We ran r²SCAN+rVV10 on monoclinic Sr3Au2Bi2 (#12) (remark: metallic, and in good metals electrons carry most of the heat) and found that its K/G is 2.05, its P-wave velocity V_P is 2.91 km/s, its shear sound velocity is 1.58 km/s, its average acoustic velocity is 1.76 km/s, its θ_D is 167 K and its minimum lattice thermal conductivity is 0.34 W m-1 K-1.
We ran r²SCAN on orthorhombic MgGaCrS4 (#74) and found that its K/G is 2.37, its P-wave velocity V_P is 6.25 km/s, its shear sound velocity is 3.25 km/s, its average acoustic velocity is 3.64 km/s, its θ_D is 405 K and its minimum lattice thermal conductivity is 0.99 W m-1 K-1.
When orthorhombic Sr2SnSi2 (#65) is calculated with r²SCAN (remark: metallic, and in good metals electrons carry most of the heat), the K/G is 1.48, the P-wave velocity V_P is 4.57 km/s, the shear sound velocity is 2.72 km/s, the average acoustic velocity is 3.01 km/s, the θ_D is 299 K and the minimum lattice thermal conductivity is 0.62 W m-1 K-1.
We ran r²SCAN on Y3AgGa3 (C2/m) (remark: metallic, and in good metals electrons carry most of the heat) and found that its K/G is 1.65, its P-wave velocity V_P is 4.76 km/s, its shear sound velocity is 2.75 km/s, its average acoustic velocity is 3.06 km/s, its θ_D is 322 K and its minimum lattice thermal conductivity is 0.71 W m-1 K-1.
When hexagonal Nb7Fe3B8 (#191) is calculated with r²SCAN (remark: metallic, and in good metals electrons carry most of the heat), the K/G is 1.41, the P-wave velocity V_P is 8.13 km/s, the shear sound velocity is 4.91 km/s, the average acoustic velocity is 5.43 km/s, the θ_D is 726 K and the minimum lattice thermal conductivity is 2.0 W m-1 K-1. As measured, it has a Debye temperature of 688 K (hexagonal Nb7Fe3B8 type, ceramic, calorimetric, relaxation calorimetry).
When tetragonal Nb2CoPd (#123) is calculated with r²SCAN (remark: metallic, and in good metals electrons carry most of the heat), the K/G is 2.80, the P-wave velocity V_P is 5.45 km/s, the shear sound velocity is 2.68 km/s, the average acoustic velocity is 3.01 km/s, the θ_D is 361 K and the minimum lattice thermal conductivity is 0.98 W m-1 K-1.
When rhombohedral Ca4N2HBr (#166) is calculated with r²SCAN, the K/G is 1.42, the P-wave velocity V_P is 6.01 km/s, the shear sound velocity is 3.62 km/s, the average acoustic velocity is 4.00 km/s, the θ_D is 454 K and the minimum lattice thermal conductivity is 1.1 W m-1 K-1.
When tetragonal MgZr3Zn2 (#123) is calculated with r²SCAN (remark: metallic, and in good metals electrons carry most of the heat), the K/G is 2.22, the P-wave velocity V_P is 5.01 km/s, the shear sound velocity is 2.66 km/s, the average acoustic velocity is 2.97 km/s, the θ_D is 329 K and the minimum lattice thermal conductivity is 0.79 W m-1 K-1.
When monoclinic Y4RuBi (#15) is calculated with r²SCAN (remark: metallic, and in good metals electrons carry most of the heat), the K/G is 2.94, the P-wave velocity V_P is 3.29 km/s, the shear sound velocity is 1.59 km/s, the average acoustic velocity is 1.79 km/s, the θ_D is 174 K and the minimum lattice thermal conductivity is 0.38 W m-1 K-1.
When SrSn2Br6·5H2O (C2/c) is calculated with r²SCAN+rVV10, the K/G is 2.14, the P-wave velocity V_P is 2.85 km/s, the shear sound velocity is 1.53 km/s, the average acoustic velocity is 1.70 km/s, the θ_D is 200 K and the minimum lattice thermal conductivity is 0.51 W m-1 K-1.
When tetragonal SnSb4O12 (#139) is calculated with r²SCAN, the K/G is 1.91, the P-wave velocity V_P is 6.73 km/s, the shear sound velocity is 3.74 km/s, the average acoustic velocity is 4.16 km/s, the θ_D is 531 K and the minimum lattice thermal conductivity is 1.4 W m-1 K-1.
When orthorhombic SrZnOS (#36) is calculated with r²SCAN, the K/G is 2.00, the P-wave velocity V_P is 5.07 km/s, the shear sound velocity is 2.78 km/s, the average acoustic velocity is 3.09 km/s, the θ_D is 342 K and the minimum lattice thermal conductivity is 0.82 W m-1 K-1.
When tetragonal TiRu3Ga2 (#123) is calculated with r²SCAN (remark: metallic, and in good metals electrons carry most of the heat), the K/G is 2.06, the P-wave velocity V_P is 6.18 km/s, the shear sound velocity is 3.35 km/s, the average acoustic velocity is 3.74 km/s, the θ_D is 464 K and the minimum lattice thermal conductivity is 1.2 W m-1 K-1.
When Mg3Ru2Ga3 (P-62m) is calculated with r²SCAN (remark: metallic, and in good metals electrons carry most of the heat), the K/G is 3.10, the P-wave velocity V_P is 4.95 km/s, the shear sound velocity is 2.35 km/s, the average acoustic velocity is 2.64 km/s, the θ_D is 310 K and the minimum lattice thermal conductivity is 0.83 W m-1 K-1.
We ran r²SCAN on orthorhombic Y4Rh3Zn (#47) (remark: metallic, and in good metals electrons carry most of the heat) and found that its K/G is 2.45, its P-wave velocity V_P is 4.59 km/s, its shear sound velocity is 2.36 km/s, its average acoustic velocity is 2.64 km/s, its θ_D is 287 K and its minimum lattice thermal conductivity is 0.69 W m-1 K-1.
When La2Ir4GeAs3 (P-4m2) is calculated with r²SCAN (remark: metallic, and in good metals electrons carry most of the heat), the K/G is 2.61, the P-wave velocity V_P is 4.55 km/s, the shear sound velocity is 2.29 km/s, the average acoustic velocity is 2.57 km/s, the θ_D is 288 K and the minimum lattice thermal conductivity is 0.72 W m-1 K-1.
When orthorhombic PtGeS (#29) is calculated with r²SCAN, the K/G is 1.71, the P-wave velocity V_P is 5.20 km/s, the shear sound velocity is 2.98 km/s, the average acoustic velocity is 3.32 km/s, the θ_D is 383 K and the minimum lattice thermal conductivity is 0.94 W m-1 K-1.
We ran r²SCAN on LaNiRhGa2 (P4/nmm) (remark: metallic, and in good metals electrons carry most of the heat) and found that its K/G is 2.87, its P-wave velocity V_P is 4.56 km/s, its shear sound velocity is 2.22 km/s, its average acoustic velocity is 2.50 km/s, its θ_D is 284 K and its minimum lattice thermal conductivity is 0.73 W m-1 K-1.
When hexagonal YRh4Ga6 (#187) is calculated with r²SCAN (remark: metallic, and in good metals electrons carry most of the heat), the K/G is 4.21, the P-wave velocity V_P is 4.76 km/s, the shear sound velocity is 2.02 km/s, the average acoustic velocity is 2.28 km/s, the θ_D is 269 K and the minimum lattice thermal conductivity is 0.77 W m-1 K-1.
When tetragonal ScNi2Pt (#123) is calculated with r²SCAN (remark: metallic, and in good metals electrons carry most of the heat), the K/G is 1.98, the P-wave velocity V_P is 5.25 km/s, the shear sound velocity is 2.88 km/s, the average acoustic velocity is 3.21 km/s, the θ_D is 401 K and the minimum lattice thermal conductivity is 1.1 W m-1 K-1.
We ran r²SCAN on orthorhombic VCoB3 (#63) (remark: metallic, and in good metals electrons carry most of the heat) and found that its K/G is 1.37, its P-wave velocity V_P is 9.92 km/s, its shear sound velocity is 6.03 km/s, its average acoustic velocity is 6.66 km/s, its θ_D is 1005 K and its minimum lattice thermal conductivity is 3.1 W m-1 K-1.
When monoclinic La3CoC4 (#12) is calculated with r²SCAN (remark: metallic, and in good metals electrons carry most of the heat), the K/G is 2.93, the P-wave velocity V_P is 4.76 km/s, the shear sound velocity is 2.30 km/s, the average acoustic velocity is 2.59 km/s, the θ_D is 300 K and the minimum lattice thermal conductivity is 0.79 W m-1 K-1.
We ran r²SCAN on monoclinic Ca2Co2Sn2C (#12) (remark: metallic, and in good metals electrons carry most of the heat) and found that its K/G is 2.00, its P-wave velocity V_P is 4.67 km/s, its shear sound velocity is 2.56 km/s, its average acoustic velocity is 2.85 km/s, its θ_D is 316 K and its minimum lattice thermal conductivity is 0.75 W m-1 K-1.
We ran r²SCAN+U+rVV10 on monoclinic C4H6NiO6 (#14) and found that its K/G is 0.99, its P-wave velocity V_P is 4.03 km/s, its shear sound velocity is 2.65 km/s, its average acoustic velocity is 2.90 km/s, its θ_D is 422 K and its minimum lattice thermal conductivity is 1.2 W m-1 K-1.
When Co2Rh (C2/m) is calculated with r²SCAN (remark: metallic, and in good metals electrons carry most of the heat), the K/G is 2.45, the P-wave velocity V_P is 5.67 km/s, the shear sound velocity is 2.91 km/s, the average acoustic velocity is 3.26 km/s, the θ_D is 424 K and the minimum lattice thermal conductivity is 1.2 W m-1 K-1.
We ran r²SCAN+U on orthorhombic Sr2CrO4Cl (#57) and found that its K/G is 1.60, its P-wave velocity V_P is 5.04 km/s, its shear sound velocity is 2.94 km/s, its average acoustic velocity is 3.27 km/s, its θ_D is 375 K and its minimum lattice thermal conductivity is 0.91 W m-1 K-1.
When cubic Y2Rh6P (#225) is calculated with r²SCAN (remark: metallic, and in good metals electrons carry most of the heat), the K/G is 3.16, the P-wave velocity V_P is 5.26 km/s, the shear sound velocity is 2.48 km/s, the average acoustic velocity is 2.79 km/s, the θ_D is 328 K and the minimum lattice thermal conductivity is 0.89 W m-1 K-1.
We ran r²SCAN on monoclinic CuAs2 (#14) and found that its K/G is 1.86, its P-wave velocity V_P is 4.64 km/s, its shear sound velocity is 2.59 km/s, its average acoustic velocity is 2.89 km/s, its θ_D is 320 K and its minimum lattice thermal conductivity is 0.76 W m-1 K-1.
When monoclinic Ba2CaGa2P4 (#12) is calculated with r²SCAN+rVV10, the K/G is 1.68, the P-wave velocity V_P is 4.62 km/s, the shear sound velocity is 2.66 km/s, the average acoustic velocity is 2.96 km/s, the θ_D is 302 K and the minimum lattice thermal conductivity is 0.65 W m-1 K-1.
When monoclinic KSmP2S6 (#4) is calculated with r²SCAN, the K/G is 1.69, the P-wave velocity V_P is 3.57 km/s, the shear sound velocity is 2.06 km/s, the average acoustic velocity is 2.28 km/s, the θ_D is 234 K and the minimum lattice thermal conductivity is 0.51 W m-1 K-1.
We ran r²SCAN on orthorhombic Cs2SnF4 (#63) and found that its K/G is 1.51, its P-wave velocity V_P is 2.29 km/s, its shear sound velocity is 1.36 km/s, its average acoustic velocity is 1.50 km/s, its θ_D is 151 K and its minimum lattice thermal conductivity is 0.32 W m-1 K-1.
We ran r²SCAN on cubic HfTaFe4 (#216) (remark: metallic, and in good metals electrons carry most of the heat) and found that its K/G is 1.71, its P-wave velocity V_P is 5.22 km/s, its shear sound velocity is 2.99 km/s, its average acoustic velocity is 3.32 km/s, its θ_D is 411 K and its minimum lattice thermal conductivity is 1.1 W m-1 K-1.